First-principles data

* La2CCl (No. 166): HSE06 average volume per atom 24 Å³ per atom; vs measured: volume = 23.54 Å³/atom (diffraction)
* MgAl2Se4 (No. 121): PBEsol average volume per atom 25 Å³ per atom
* Nb2VRh (P4/mmm), +4.5% biaxial strain in the (001) plane: r2SCAN average volume per atom 16 Å³ per atom
* Ca2AuP (R3m): PBEsol average volume per atom 26 Å³ per atom
* AuInSb2 (P4mm): MACE-MPA-0 (machine-learned potential) (remark: doubtful: it relaxed to a cell whose proportions differ from the given one's by over 8%) average volume per atom 25 Å³ per atom
* V3Mo2 (No. 166), -2.25% uniaxial strain along [0001]: r²SCAN+SOC average volume per atom 14 Å³ per atom
* tungsten hemiboride (W2B) (No. 140): r2SCAN average volume per atom 12 Å³ per atom; vs measured: volume = 12.26 Å³/atom (diffraction)
* aluminum orthoniobate (AlNbO4) (No. 119): r2SCAN average volume per atom 11 Å³ per atom
* MgSb2F8 (No. 12): optB86b-vdW average volume per atom 14 Å³ per atom
* gamma-indium(II) selenide, -3% uniaxial strain along [1-100]: PBEsol+D3(BJ) average volume per atom 28 Å³ per atom
* BeZnSeTe (No. 25), +0.5% uniaxial strain along [001]: PET-OMat-S+D3(BJ) (machine-learned potential) average volume per atom 22 Å³ per atom
* PdCuAl2 (No. 225): GAM average volume per atom 14 Å³ per atom